First-principles data

## KF (Fm-3m), (001) surface, 21.2 Å film
DFT-PBE results
valence band maximum below the vacuum level: 5.74 eV
experiment: KF (Fm-3m): ionisation energy 10.44 eV (photoelectric threshold)

## CdPbTe2 (R-3m, No. 166), (10-10)-oriented surface, t_film = 6.5 Å
DFT-r2SCAN results
valence band maximum below the vacuum level: 4.93 eV

## ordered AlP0.5As0.25Sb0.25 (R3m, No. 160), (11-20)-oriented surface, t_film = 10.1 Å
DFT-r2SCAN results
valence band maximum below the vacuum level: 5.19 eV

## ordered AsSbSe0.5TeS1.5, atomically thin sheet
DFT-PBEsol results
remark: doubtful
valence band maximum below the vacuum level: 5.28 eV

## ordered SrSe0.5S0.5 (P4/mmm, No. 123), (110)-oriented surface, t_film = 6.2 Å
PBE+D3(BJ) results
valence band maximum below the vacuum level: 4.56 eV

## ordered Rb0.5K0.5LaTe2 (C2/m, No. 12), (010)-oriented surface, t_film = 7.1 Å
vdW-DF-cx results
valence band maximum below the vacuum level: 3.87 eV

## ordered MoSe1.75S0.25 (R3m, No. 160), atomically thin sheet, 2-layer slab
HSE06@PBE results
remark: doubtful
valence band maximum below the vacuum level: 5.14 eV

## wurtzite AlP (P63mc), (11-20) surface, 5.8 Å film
HSE06@PBE results
valence band maximum below the vacuum level: 6.25 eV

## SnSb2Te4 (R-3m), sheet, 1 layer
DFT (LDA) results
valence band maximum below the vacuum level: 5.09 eV

## ordered Sn0.5Ge0.5N (Ima2, No. 46), (010)-oriented surface, t_film = 7.8 Å
HSE06@PBE results
valence band maximum below the vacuum level: 5.02 eV

## BAs (P63/mmc), sheet, 3 layers
DFT-HSE06 results
valence band maximum below the vacuum level: 5.24 eV

## alpha-SnSe (Pnma), sheet, 1 layer
HSE06@PBE results
valence band maximum below the vacuum level: 4.67 eV
experiment: SnSe (orthorhombic (GeS-type, Pnma)): ionisation energy 4.92 eV ((100) face, XPS secondary cut-off)

## zinc-blende aluminum nitride, (110)-oriented surface, t_film = 6.2 Å
DFT (LDA) results
valence band maximum below the vacuum level: 5.96 eV
experiment: AlN (P63mc): ionisation energy 9.5 eV (air-exposed epitaxial film, unchanged after sputter and anneal, synchrotron ARUPS)

## silver metagermanate (Pmmn, No. 59), (100)-oriented surface, t_film = 6.1 Å
DFT-PBE results
valence band maximum below the vacuum level: 5.32 eV

## ordered InP0.4As0.2Sb0.4 (R3m, No. 160), (11-20)-oriented surface, t_film = 8.7 Å
DFT-PBEsol results
valence band maximum below the vacuum level: 4.86 eV

## Ge3Mg2O8, film, in (100) orientation,, roughly 10 angstroms thick, using the ordered phase's crystallographic axes, outermost magnesium atoms replaced by tin
DFT-PBEsol results
valence band maximum below the vacuum level: 6.12 eV

## ordered GaP0.25As0.75 (Cm, No. 8), (010)-oriented surface, t_film = 6.0 Å
DFT (LDA) results
valence band maximum below the vacuum level: 5.27 eV

## HfZr3S8 (P-3m1), sheet, 1 layer
optB88-vdW results
valence band maximum below the vacuum level: 6.44 eV

## hafnium dioxide (Pca21, No. 29), (100)-oriented surface, t_film = 10.5 Å
DFT-PBEsol results
valence band maximum below the vacuum level: 7.16 eV

## hafnium diselenide, atomically thin sheet, +1% in-plane biaxial strain
DFT-PBE results
valence band maximum below the vacuum level: 5.57 eV

## HfS8Sn3 (P-3m1, No. 164), atomically thin sheet, 3-layer slab
r2SCAN+D3(BJ) results
valence band maximum below the vacuum level: 6.98 eV

## monoclinic ZrO2 (P21/c), (010) surface, 7.9 Å film
HSE06@PBE results
valence band maximum below the vacuum level: 4.93 eV

## AlBN2 (Cm, No. 8), (010)-oriented surface, t_film = 5.4 Å
HSE06@PBE results
valence band maximum below the vacuum level: 5.92 eV

## ordered Cd0.75Zn0.25S0.5Se0.5 (R3m, No. 160), (11-20)-oriented surface, t_film = 6.2 Å
DFT-PBEsol results
valence band maximum below the vacuum level: 5.80 eV